With vdW-DF3-opt1, we obtain for orthorhombic BaSrCa2Sn2 (space group #31) (remark: doubtful: it includes the strain energy of another functional's geometry) a ΔEf of -0.8 eV/atom.
Calculations on cubic ZrCuGa (space group #216) with r2SCAN+rVV10 yield a ΔEf of -0.5 eV/atom.
With HSE06, we obtain for cubic W3Pt (space group #223) (remark: doubtful: it includes the strain energy of another functional's geometry) a ΔEf of 0.1 eV/atom.
Measurements on Mg2Pt (I4/mcm) find a formation enthalpy of -195.6 kJ/mol, or -0.6758 eV/atom (powder, 298 K, solution calorimetry in tin). Calculations on tetragonal Mg2Pt (space group #140) with HSE06 (remark: doubtful: it includes the strain energy of another functional's geometry) yield a ΔEf of -0.8 eV/atom.